DFT results

SrHf2N3 (Immm)
functional: DFT (r2SCAN)
volume: 14.6 Å³/atom

Au₂Ag₃Y₄ (P-3m1)
functional: DFT (r2SCAN)
volume: 22.8 Å³/atom

Ga₂Pd₂YBa (P-3m1)
functional: DFT (r2SCAN)
volume: 23.5 Å³/atom

RuMo₂V₃ (Cmmm)
functional: DFT (r2SCAN)
volume: 14.0 Å³/atom

Sn₂SrBa₂ (P4/mbm)
functional: DFT (r2SCAN)
volume: 41.5 Å³/atom

CdAt₂ (R-3m)
functional: r2SCAN+rVV10
volume: 38.7 Å³/atom

Nb5V3S20 (Cm)
functional: r2SCAN+rVV10
volume: 19.2 Å³/atom

Mn2SnO4 (Pbam)
functional: r2SCAN+U
volume: 11.5 Å³/atom

ordered Mg₁.₅Cd₁.₅Rh (P-62m)
functional: DFT (r2SCAN)
volume: 18.1 Å³/atom

Th3HgC (Pm-3m)
functional: DFT (r2SCAN)
volume: 26.1 Å³/atom

Sr₂H₃Br (P-3m1)
functional: DFT (r2SCAN)
volume: 18.1 Å³/atom

Sc4C2SeS (P-6m2)
functional: DFT (r2SCAN)
volume: 15.9 Å³/atom

FeSn2 (I4/mcm)
functional: DFT (r2SCAN)
volume: 19.2 Å³/atom
observed: volume 18.92 Å³/atom (295 K, diffraction)

ZnMg₁₆Sr₂ (R3m)
functional: DFT (r2SCAN)
volume: 25.2 Å³/atom

RuY₂NaO₆ (P2₁/c)
functional: DFT (r2SCAN)
volume: 12.1 Å³/atom

Cs2Ag2PdBr6 (C2/m)
functional: r2SCAN+rVV10
volume: 31.8 Å³/atom

TaLaN₂ (R-3m)
functional: DFT (r2SCAN)
volume: 13.4 Å³/atom

Gd3IO8 (Cmcm)
functional: DFT (r2SCAN)
volume: 12.8 Å³/atom

AlSe (C2/m)
functional: r2SCAN+rVV10
volume: 26.2 Å³/atom

Sc₇SbS₅ (Cmcm)
functional: DFT (r2SCAN)
volume: 19.1 Å³/atom

Ga₁₂Ni₆Sr (R-3m)
functional: DFT (r2SCAN)
volume: 15.2 Å³/atom

CaYNi (Cmcm)
functional: DFT (r2SCAN)
volume: 27.2 Å³/atom

PtCo₃La₂As₄ (P-4m2)
functional: DFT (r2SCAN)
volume: 17.4 Å³/atom

HfTiSnC (P63mc)
functional: DFT (r2SCAN)
volume: 16.1 Å³/atom

Mn2CoSi (Pmmm)
functional: DFT (r2SCAN)
volume: 11.8 Å³/atom

C₂₆H₁₈Cl₆N₂O₂ (P-1)
functional: r2SCAN+rVV10
volume: 11.6 Å³/atom

AlCu₂Ba (P6₃/mmc)
functional: DFT (r2SCAN)
volume: 23.0 Å³/atom

Tc₂O₅ (C2/c)
functional: DFT (r2SCAN)
volume: 11.0 Å³/atom

BaSn3Sb4 (Pnma)
functional: r2SCAN+rVV10
volume: 33.7 Å³/atom

NaU3O5S3 (P-62m)
functional: DFT (r2SCAN)
volume: 17.6 Å³/atom

CaNp(PO4)2 (C2)
functional: DFT (r2SCAN)
volume: 12.6 Å³/atom

HfMgSe₃ (Cmc2₁)
functional: r2SCAN+rVV10
volume: 24.4 Å³/atom